With GGA-PBEsol, we obtain for Ba3SnO (Pm-3m) (on the lattice of Sr3SnO) a lowest zone-centre optic mode frequency (negative when imaginary) of 17.19 cm-1.
With r²SCAN+D3(BJ), we obtain for BiAsTe (C2/m, monoclinic) (at 1 GPa) a unit-cell edge length a of 5.988 Å, a b of 5.893 Å, a lattice constant c of 10.42 Å, a ρ_calc of 7.436 g/cc and a nearest-neighbor distance averaged over all atoms of 2.730 Å.
Calculations on KGaTe2 (potassium gallium telluride) (I4/mcm, tetragonal) with r²SCAN yield a lowest zone-centre optic mode frequency (negative when imaginary) of 60.67 cm-1.
With r²SCAN+D4, we obtain for Cs3AsS3 (R3m) (remark: without LO-TO splitting) a highest-frequency Γ mode without LO–TO splitting of 366 cm-1.
With r²SCAN, we obtain for LaRh2PtB (lanthanum rhodium platinum boride) (P4/mmm, tetragonal) a D(E) averaged from about 0.2 eV below to about 0.2 eV above EF of 0.173 states/eV per atom.
With SCAN+rVV10, we obtain for YNiB2 (yttrium nickel boride) (Amm2, orthorhombic) (+2.25% [100] uniaxial strain) a D(E) averaged from about 0.2 eV below to about 0.2 eV above EF of 0.548 states/eV per atom, a ⟨vF⟩ of 2.883 10⁵ m/s, a strain-induced change in total energy of 3.766 meV atom⁻¹ and a uniaxial stress (tension positive) of 3.749 GPa.
With r²SCAN, we obtain for CsNaMgSe2 (cesium sodium magnesium selenide) (I-4m2, tetragonal) a formation energy per atom of -1.39 eV atom⁻¹.
With r²SCAN+rVV10, we obtain for SrInGeH (P3m1, trigonal) (remark: doubtful: it includes the strain energy of another functional's geometry) a formation energy per atom of -0.51 eV atom⁻¹.
With Hartree-Fock, we obtain for Li3YAs2 (lithium yttrium arsenide) (C2/m, monoclinic) an atomic volume of 19.0 A^3/atom.
Calculations on the Co-Cu-In compound CoCu2In2 (P3m1, trigonal) with BLYP yield an atomic volume of 18.0 A^3/atom.
With HSE, we obtain for Ag3CuAl4 (P4/mmm) a D(E) averaged from about 0.2 eV below to about 0.2 eV above EF of 0.280 states/eV per atom.
Calculations on Ga2AlPAs2 (Imm2, orthorhombic) with GGA-PBEsol yield a polycrystalline longitudinal sound velocity of 5.527 km s⁻¹, a transverse sound velocity vt of the polycrystalline aggregate of 3.175 km s⁻¹ and a Debye temperature from elastic constants of 375.3 K.
With HSE, we obtain for CuGa3As2Te2 (P-4m2, tetragonal) ((110) biaxial strain, ε = +1%) a computed Eg (direct) of 0.852 eV.
With r²SCAN-L, we obtain for the Sn-Cu-In compound Sn2CuIn (P4/mmm, tetragonal) (remark: doubtful: it includes the strain energy of another functional's geometry) a formation energy per atom of 0.30 eV atom⁻¹.
With GGA-PBEsol, we obtain for GaB4N3P2 (Imm2) an electron band mass of 0.43 mₑ.
Calculations on TiNiGa (P-62m) (+1% biaxial strain in the (10-10) plane) with HSE yield a D(E) averaged from about 0.2 eV below to about 0.2 eV above EF of 0.312 states/eV per atom, a strain-induced change in total energy of 2.013 meV atom⁻¹ and an avg. in-plane stress (+ = tension) of 2.526 GPa.
With r²SCAN, we obtain for Rb3NaI8 (rubidium sodium iodide) (Cm, monoclinic) a computed Eg of 1.71 eV.
With r²SCAN+D3(BJ), we obtain for MgZn3Se2STe (Pm, monoclinic) a hole conductivity effective mass (directional harmonic mean) of 0.305 mₑ.
With LDA, we obtain for the Hf-Pb compound Hf2Pb (I4/mmm, tetragonal) a lowest zone-centre optic mode frequency (negative when imaginary) of 124.2 cm-1.
With PET-MAD-S 1.6 (machine-learned potential), we obtain for V2PdCuS4 (vanadium palladium copper sulfide) (P-3m1, trigonal) a formation energy per atom of -0.82 eV atom⁻¹.
With PET-OMAD-S (machine-learned potential), we obtain for gallium oxide (R3m, rhombohedral) an atomic volume of 10.3 A^3/atom. Measurements on Ga2O3 (C2/m) find a volume of 10.44 Å³/atom (273 K, diffraction).
With SevenNet-0 (machine-learned potential), we obtain for Ba2MgCdPt4In2 (C222, orthorhombic) an atomic volume of 24.3 A^3/atom.
Calculations on NaLiTe (sodium lithium telluride) (P4_2/mmc, tetragonal) with TPSS yield a formation energy per atom of -0.99 eV atom⁻¹.
Calculations on the Ta-Al-Pb compound Ta2Al3Pb (Fmmm, orthorhombic) with HSE (remark: without LO-TO splitting) yield a highest-frequency Γ mode without LO–TO splitting of 364 cm-1.
Calculations on SnSiGe2 (P3m1, trigonal) with GFN1-xTB (tight binding) yield an atomic volume of 25.5 A^3/atom.
Calculations on CsSbS2 (R3m, rhombohedral) with PBEsol+D3(BJ) yield a hole conductivity effective mass (directional harmonic mean) of 1.280 mₑ.
Calculations on Ti2NbSi2 (titanium niobium silicide) (P4/mbm, tetragonal) (-1.5% [110] uniaxial strain) with PET-OMat-S (machine-learned potential) yield an atomic volume of 15.5 A^3/atom.
With OFR2, we obtain for Cs2OsO2F4 (C2/m, monoclinic) (-1.2% [001] uniaxial strain) a computed Eg (direct) of 1.286 eV.
With rVV10, we obtain for tin(II) iodide (P3m1, trigonal) (remark: without LO-TO splitting) a highest-frequency Γ mode without LO–TO splitting of 143 cm-1.
With BLYP, we obtain for B3N2P (Imm2, orthorhombic) ((100) biaxial strain, ε = +2.4%) a computed Eg of 1.16 eV.
Calculations on rock-salt scandium monosulfide (Fm-3m, cubic) with r²SCAN yield a D(E) averaged from about 0.4 eV below to about 0.4 eV above EF of 0.489 states/eV per atom.
With HSE12s, we obtain for AgCd2InS4 (I-42m) a computed Eg (direct) of 1.884 eV.